Computed values

At the HSE06 level, trigonal CaSiSeO6 (P312) (remark: without LO-TO splitting) shows a maximum zone-center phonon frequency (no LO-TO splitting) of 808 cm⁻¹.
According to LDA, NaCdIrH6 (F-43m) (at 7.5 GPa) (remark: without LO-TO splitting) has a maximum zone-center phonon frequency (no LO-TO splitting) of 2133 cm⁻¹.
At the B1WC level, monoclinic AgAuI2 (C2/m) (remark: without LO-TO splitting) shows a maximum zone-center phonon frequency (no LO-TO splitting) of 203 cm⁻¹.
According to GGA-PBEsol, CsKGeCl6 (F-43m) (remark: without LO-TO splitting) has a maximum zone-center phonon frequency (no LO-TO splitting) of 305 cm⁻¹.
According to SevenNet-l3i5 (machine-learned potential), rhombohedral SrLa2SnO6 (R-3) (remark: without LO-TO splitting) has a maximum zone-center phonon frequency (no LO-TO splitting) of 578 cm⁻¹.
At the vdW-DF level, orthorhombic GeHfO4 (Cmmm) (remark: without LO-TO splitting) shows a maximum zone-center phonon frequency (no LO-TO splitting) of 761 cm⁻¹.
According to HSE06, orthorhombic Sn5Si2C (Cmm2) (remark: without LO-TO splitting) has a maximum zone-center phonon frequency (no LO-TO splitting) of 743 cm⁻¹.
At the PET-MAD-S 1.6 (machine-learned potential) level, L12 ZrRh3 (ε_biax = +3.6% in the (111) plane, all other strains zero) (remark: without LO-TO splitting) shows a maximum zone-center phonon frequency (no LO-TO splitting) of 178 cm⁻¹.
At the PET-OMAD-S (machine-learned potential) level, orthorhombic ScV5 (Cmmm) (remark: without LO-TO splitting) shows a maximum zone-center phonon frequency (no LO-TO splitting) of 260 cm⁻¹.
At the LDA level, SiH3Br (Cmc21) (remark: without LO-TO splitting) shows a maximum zone-center phonon frequency (no LO-TO splitting) of 2202 cm⁻¹.
At the Stillinger-Weber (force field) level, trigonal Cd3Zn3S2Te4 (P3m1) (under +3.38% shear between [1-100] and [0001]) (remark: without LO-TO splitting) shows a maximum zone-center phonon frequency (no LO-TO splitting) of 390 cm⁻¹.
At the PET-OMat-S (machine-learned potential) level, L21 Co2MnTi (remark: without LO-TO splitting) shows a maximum zone-center phonon frequency (no LO-TO splitting) of 253 cm⁻¹.
According to GGA-PBEsol, trigonal In3AlN3P (P3m1) (remark: without LO-TO splitting) has a maximum zone-center phonon frequency (no LO-TO splitting) of 681 cm⁻¹.
At the HSE06 level, tetragonal NbMo3 (P42/mmc) (remark: without LO-TO splitting) shows a maximum zone-center phonon frequency (no LO-TO splitting) of 287 cm⁻¹.
According to GGA-PBEsol, KNa2TlBrCl3 (Pm) (-1.5% biaxial strain in the (001) plane) (remark: without LO-TO splitting) has a maximum zone-center phonon frequency (no LO-TO splitting) of 178 cm⁻¹.
According to GGA-PBEsol, rhombohedral PdTe (R3m) (remark: without LO-TO splitting) has a maximum zone-center phonon frequency (no LO-TO splitting) of 203 cm⁻¹.
According to r²SCAN, monoclinic MgCd2STe2 (Cm) (remark: without LO-TO splitting) has a maximum zone-center phonon frequency (no LO-TO splitting) of 339 cm⁻¹.
According to r²SCAN, trigonal BaCo2F6 (P-31m) (remark: without LO-TO splitting) has a maximum zone-center phonon frequency (no LO-TO splitting) of 450 cm⁻¹.
According to GGA-PBEsol, Ni7Al (I4/mmm) (-1.5% biaxial strain in the (100) plane) (remark: without LO-TO splitting) has a maximum zone-center phonon frequency (no LO-TO splitting) of 355 cm⁻¹.
According to r²SCAN, tetragonal ZnAl2Se4 (I-42m) (under biaxial strain of +1% in the (110) plane) (remark: without LO-TO splitting) has a maximum zone-center phonon frequency (no LO-TO splitting) of 405 cm⁻¹.
At the MACE-MPA-0 (machine-learned potential) level, Si7C (Amm2) (remark: without LO-TO splitting) shows a maximum zone-center phonon frequency (no LO-TO splitting) of 507 cm⁻¹.
At the r²SCAN level, hexagonal TaSnSe2 (P-6m2) (under uniaxial strain of -0.75% in the [1-100] direction) (remark: without LO-TO splitting) shows a maximum zone-center phonon frequency (no LO-TO splitting) of 279 cm⁻¹.
At the r²SCAN level, Li3Tl (Fm-3m) (+1% biaxial strain in the (111) plane, other dimensions held) (remark: without LO-TO splitting) shows a maximum zone-center phonon frequency (no LO-TO splitting) of 347 cm⁻¹.
According to GGA-PBEsol, orthorhombic Sc2Ni2Ga (Immm) (same cell size and shape as Sc2Ni2Si) (remark: without LO-TO splitting) has a maximum zone-center phonon frequency (no LO-TO splitting) of 302 cm⁻¹.
In the lab, unstrained Li2O (antifluorite, Fm-3m) shows a highest zone-centre phonon of 520 cm⁻¹ (powder, Raman spectroscopy). According to GGA-PBEsol, α-Li2O (under uniaxial strain of +3% in the [001] direction) (remark: without LO-TO splitting) has a maximum zone-center phonon frequency (no LO-TO splitting) of 536 cm⁻¹.
According to GGA-PBEsol, cubic CdPtNiPb (F-43m) (remark: without LO-TO splitting) has a maximum zone-center phonon frequency (no LO-TO splitting) of 137 cm⁻¹.
According to r²SCAN, monoclinic Y2C3N6 (C2/m) (under biaxial strain of +2.4% in the (001) plane) (remark: without LO-TO splitting) has a maximum zone-center phonon frequency (no LO-TO splitting) of 2088 cm⁻¹.
At the HSE06 level, cubic Nb3Rh (Fm-3m) (remark: without LO-TO splitting) shows a maximum zone-center phonon frequency (no LO-TO splitting) of 236 cm⁻¹.
At the SevenNet-l3i5 (machine-learned potential) level, fluorite-type PtAl2 (Fm-3m) (remark: without LO-TO splitting) shows a maximum zone-center phonon frequency (no LO-TO splitting) of 237 cm⁻¹.
At the PET-OMat-S+D3(BJ) (machine-learned potential) level, rhombohedral AlGaSnI6 (R3) (uniaxial strain ∥ [1-100]: +1%, transverse dimensions constant) (remark: without LO-TO splitting) shows a maximum zone-center phonon frequency (no LO-TO splitting) of 365 cm⁻¹.
At the GGA-PBEsol level, tetragonal Cd2SiS4 (I-42m) (under uniaxial strain of +2% in the [100] direction) (remark: without LO-TO splitting) shows a maximum zone-center phonon frequency (no LO-TO splitting) of 525 cm⁻¹.
According to r²SCAN, BaPdSnSi2 (I4mm) (+4.5% shear strain between [001] and [110]) (remark: without LO-TO splitting) has a maximum zone-center phonon frequency (no LO-TO splitting) of 282 cm⁻¹.